First-principles data

Task: estimate the r2SCAN+D3(BJ) result for nevskite (bismuth monoselenide).
Answer: unit-cell parameter a 4.214 Å and c 23.38 Å
Experimentally, it has a = 5.99 Å (298 K).

Task: estimate the DFT-PBE result for indium at the zinc position (In_Zn) in zinc selenide in I-4m2 (12.5% In doping, -1% biaxial strain in the (001) plane).
Answer: unit-cell parameter a 4.012 Å, c 6.033 Å, mean dopant–neighbour distance over the 4 closest atoms 2.670 Å and lattice volume change on a per-atom basis 4.125 %

Q: What does DFT-PBEsol give for zinc at the chromium position (Zn_Cr) in chromium(III) fluoride in R-3c (Zn doping level: 12.5%)?
A: The unit-cell parameter a is 4.921 Å, the c is 13.24 Å, the mean dopant–neighbour distance over the 6 closest atoms is 2.002 Å and the lattice volume change on a per-atom basis is 0.698 %.

Q: What does DFT-PBE give for phosphorus at the selenium position (P_Se) (next to 1 Cd and 3 Mg) in magnesium cadmium selenide MgCdSe2 in P3m1 (P doping level: 12.5%)?
A: The unit-cell parameter a is 4.309 Å, the c is 6.998 Å, the mean dopant–neighbour distance over the 4 closest atoms is 2.538 Å and the lattice volume change on a per-atom basis is -0.945 %.

Task: estimate the DFT-r2SCAN result for sodium magnesium fluoride in Pnma.
Answer: unit-cell parameter a 5.483 Å, b 7.622 Å and c 5.319 Å
Measurements on NaMgF3 (Pnma) find a = 5.481, b = 7.633, c = 5.329 Å (4 K, diffraction, on the paper's own axes).

Task: estimate the DFT-PBE result for lithium at the nickel position (Li_Ni) (site 1 of 3) in iron nickel oxide FeNi5O6 in C2/m (1 out of 10) (remark: not the ground state).
Answer: unit-cell parameter a 15.52 Å, b 2.984 Å, c 5.173 Å, mean dopant–neighbour distance over the 6 closest atoms 2.166 Å and lattice volume change on a per-atom basis -1.258 %

Task: estimate the DFT-PBE result for orthorhombic dicobalt carbide in Pnnm (+3.6% biaxial strain in the (001) plane).
Answer: unit-cell parameter a 4.516 Å, b 4.519 Å and c 2.788 Å
When Co2C (Pnnm) is measured, a = 4.447, b = 4.371, c = 2.897 Å (X-ray powder diffraction, on the paper's own axes).

Task: estimate the DFT-r2SCAN result for 4H-ZnS in P63mc.
Answer: unit-cell parameter a 3.809 Å and c 12.47 Å
In the lab, it shows a = 3.814, c = 12.46 Å (4H).

Task: estimate the DFT-PBEsol result for the scandium indium gallium nitride Sc3In2GaN6 in C2/m.
Answer: unit-cell parameter a 5.553 Å, b 9.625 Å, c 5.417 Å, mass density 6.322 g/cm3, mean NN distance 2.212 Å and angle between the a and c axes of the conventional cell 109.9 degrees

Task: estimate the DFT-r2SCAN result for the Ni-Al compound NiAl5 in P2/m.
Answer: unit-cell parameter a 4.733 Å, b 2.803 Å, c 6.554 Å, mass density 3.698 g/cm3, mean NN distance 2.632 Å and angle between the a and c axes of the conventional cell 90.71 degrees

Q: What does PBE+D3(BJ) give for HfSSe in Cm?
A: The unit-cell parameter a is 13.44 Å, the b is 3.658 Å, the c is 8.726 Å, the mass density is 6.978 g/cm3, the mean NN distance is 2.569 Å and the angle between the a and c axes of the conventional cell is 105.5 degrees.

Q: What does DFT-r2SCAN give for N substituting for Si in hexagonal WSi2 in P6222 (5.56% N)?
A: The unit-cell parameter a is 4.618 Å, the c is 6.503 Å, the mean dopant–neighbour distance over the 10 closest atoms is 2.603 Å and the lattice volume change on a per-atom basis is 0.210 %.